| crystal | symmetry | system | lab value | functional | remark | maximum zone-center phonon frequency (no LO-TO splitting) [cm^-1] |
|---|---|---|---|---|---|---|
| hexagonal MgScRu | P-62m | - | - | MACE-MPA-0 (machine-learned potential) | without LO-TO splitting | 299 |
| tetragonal Ba2Fe2OS2F2 | I4/mmm | - | - | PET-OMat-S (machine-learned potential) | without LO-TO splitting | 426 |
| monoclinic lutetium tantalate | P2/c | - | - | PET-MAD-S 1.6 (machine-learned potential) | without LO-TO splitting | 793 |
| CdPb3S4 | R3m | at 0.5 GPa | - | r²SCAN | without LO-TO splitting | 285 |
| trigonal ordered Pb2CdSe2.5Te0.5 | P-3m1 | (0001) biaxial strain, ε = +1.5% | - | HSE | without LO-TO splitting | 151 |
| monoclinic Y2C3N6 | C2/m | (001) biaxial strain, ε = -4.5% | - | r²SCAN | without LO-TO splitting | 2139 |
| rhombohedral ordered IrPTe0.25Se0.75 | R3 | - | - | HSE | without LO-TO splitting | 432 |
| orthorhombic YZrPd2 | Amm2 | - | - | GGA-PBEsol | without LO-TO splitting | 185 |
| CuAu-ordered CuInS2 | P-4m2 | - | CuInS2 (I-42d): highest zone-centre phonon = 328 cm⁻¹ (infrared spectroscopy) | WC | without LO-TO splitting | 305 |
| rhombohedral ordered Cd0.75Zn0.25S0.5Se0.5 | R3m | - | - | GGA-PBEsol | without LO-TO splitting | 312 |
| cubic BaSrAgBi | F-43m | pressurized to 2 GPa | - | r²SCAN | without LO-TO splitting | 105 |
| 8H-ZnS | P63mc | - | ZnS (F-43m): highest zone-centre phonon = 277 cm⁻¹ (Raman scattering at room temperature) | HSE | without LO-TO splitting | 343 |
| ZrTi2Se6 | P-3m1 | - | - | HSE06+D3(BJ) | without LO-TO splitting | 332 |
| tetragonal Hf2GeN4 | I-42d | +1.2% axial strain in the [001] direction | - | GGA-PBEsol | without LO-TO splitting | 773 |
| monoclinic Ag2HgGeS3Se | Cm | - | - | HSE12s | without LO-TO splitting | 383 |
| NiPt | R-3m | +2.25% biaxial strain in the (10-10) plane, other dimensions held | - | r²SCAN | without LO-TO splitting | 197 |
| orthorhombic ScFeO3 | Amm2 | using the TiFeO3 cell parameters | - | SevenNet-0 (machine-learned potential) | without LO-TO splitting | 664 |
| Nb3Rh | Fm-3m | - | - | HISS | without LO-TO splitting | 245 |
| pyrite-type SnO2 | Pa-3 | -0.5% uniaxial strain along [111] | unstrained SnO2 (rutile, P42/mnm): highest zone-centre phonon = 777 cm⁻¹ (single crystal, B2g mode) | N12 | without LO-TO splitting | 643 |
| tetragonal Ta4NiCo | I422 | - | - | r²SCAN | without LO-TO splitting | 336 |
| monoclinic ordered ZnGeP1.5Sb0.5 | C2 | -3.6% axial strain along [010] at fixed cross-section | - | PET-MAD-S 1.6 (machine-learned potential) | without LO-TO splitting | 373 |
| monoclinic Sn3Si5GeC3 | Cm | (001) biaxial strain, ε = -3% | - | GGA-PBEsol | without LO-TO splitting | 725 |
| Ge2SSe3 | Pm | - | - | rVV10 | without LO-TO splitting | 294 |
| rhombohedral ordered CdSe0.6Te0.4 | R3m | -0.75% axial strain in the [0001] direction | - | HSE | without LO-TO splitting | 195 |